DFT results

According to HSE, KN3 (space group R-3m) has a computed minimum direct band gap of 5.70 eV.

At the r²SCAN level, Br8N3P3 (space group P1) shows a volume per atom of 33 Å³/atom.

At the r²SCAN level, AlH5K2Na (space group Cm) shows an E_form of -0.3 eV atom⁻¹.

According to r²SCAN, K3N5O2 (space group P-1) has an E_form of -0.6 eV atom⁻¹.

At the r²SCAN level, Cl3F3Mn2Na2 (space group R32) shows a volumetric mass density of 2.98 g/cm3, an E_hull (compound itself excluded from the hull) of 33 meV/atom and an atomisation energy per atom of 3.87 eV atom⁻¹.

At the HSE level, MnNi4O5 (space group R-3m) shows a magnetic moment per atom of 0.0 μ_B/atom.

Experimentally, BK2LiO3 (C2) has a volume of 13.66 Å³/atom (diffraction). According to the RPA on the volume (on PBEsol's orbitals), BK2LiO3 (space group C2) has a V0 (RPA) of 13.59 Å³/atom.

According to r2SCAN+rVV10, Br2Sr2Te (space group P-3m1) has a volumetric mass density of 4.40 g/cm3, an E_hull (compound itself excluded from the hull) of 29 meV/atom and an atomisation energy per atom of 4.11 eV atom⁻¹.

According to a fit to the RPA's screening (on r2SCAN's bands), Ba2BrP (space group Fd-3m) has an inverse screening length μ of 1.15 Å⁻¹.

According to r²SCAN, BaCrLaO6Tc (space group F-43m) has a volume per atom of 12 Å³/atom.

According to r²SCAN, BaCuScSe3 (space group Cmcm) has a volumetric mass density of 5.53 g/cm3, an E_hull (compound itself excluded from the hull) of -57 meV/atom and an atomisation energy per atom of 4.66 eV atom⁻¹.

According to HSE, ZrO(CN2) (space group Imm2) has a computed band gap of 3.6 eV.

At the r2SCAN+rVV10 level, GdBiSe3 (space group Pnma) shows a magnetic moment per atom of 0.0 μ_B/atom.

In the lab, Si2Ti (orthorhombic, pseudo-tetragonal) shows a density of 3.85 g/cm³ (X-ray density). At the GGA-PBE level, hexagonal C40 Si2Ti shows a volumetric mass density of 4.06 g/cm3, an E_hull (compound itself excluded from the hull) of 21 meV/atom, an atomisation energy per atom of 5.34 eV atom⁻¹ and a density of states at the Fermi level of 0.43 per eV per atom.

At the r2SCAN+rVV10 level, I6SrTh2 (space group C2/m) shows a volume per atom of 40 Å³/atom.

According to r2SCAN+rVV10, defect chalcopyrite Ga2MgSe4 has a magnetic moment per atom of 0.0 μ_B/atom.

At the GGA-PBEsol level, As5KTi4 (space group R-3m) shows an E_form of -0.8 eV atom⁻¹.

At the r2SCAN+rVV10 level, Cs3Cu2Br5 (space group P21/m) shows a volumetric mass density of 4.35 g/cm3, an E_hull (compound itself excluded from the hull) of 21 meV/atom and an atomisation energy per atom of 3.17 eV atom⁻¹.

According to r²SCAN, As2CoFe (space group P21/m) has a magnetic moment per atom of 0.0 μ_B/atom.

At the r2SCAN+rVV10 level, O6Ta2Zn (space group P312) shows a volumetric mass density of 8.74 g/cm3, an E_hull (compound itself excluded from the hull) of 54 meV/atom and an atomisation energy per atom of 6.72 eV atom⁻¹.

According to GGA-PBE, Cu2TiW2 (space group P4/nmm) has an E_form of -0.1 eV atom⁻¹.

At the r²SCAN level, AgLiNaSb (space group F-43m) shows a r2SCAN electronic dielectric constant of 14.50.

At the r²SCAN level, Ta4FeGe (space group P4/mcc) shows a maximum local magnetic moment of 1.46 μ_B, a magnetization of 0.00 T, an absolute value of the spin polarization at EF of 0.0 % and an E(lowest non-FM order) − E(FM) of -16 meV per magnetic atom.

According to r2SCAN+rVV10, Ti2Be4B2C3 (space group R-3m) has a bulk modulus of 233 GPa.